First-principles data

Formula  Symmetry  Case  Method  Average volume per atom [Å³ per atom]  expt.
LiMgBi  Cmcm  -  rev-vdW-DF2  25.2  -
rhombohedral Sc5P4Sb  No. 166  -  r²SCAN  20.0  -
orthorhombic TaSe2  No. 42  -  rev-vdW-DF2  22.6  TaSe2 (P63/mmc): volume 21.75 Å³/atom (diffraction)
Na3AsS4  I-42m  -  PBEsol  26.9  -
Zr6AuSn  Pm-3  -  PET-OMAD-S (machine-learned potential)  20.8  -
triclinic PdSe2Br6  No. 2  -  SCAN+rVV10  30.3  -
orthorhombic In3Al3P2N3Sb  No. 25  -0.5% (100) biaxial strain  PBEsol  18.1  -
orthorhombic WTa11  No. 65  -  PBEsol  17.4  -